MgBaSi (space group Pnma) by DFT (r2SCAN) → atomic volume 28 A^3/atom [expt.: MgBaSi (P4/nmm): volume = 27.88 Å³/atom (diffraction)]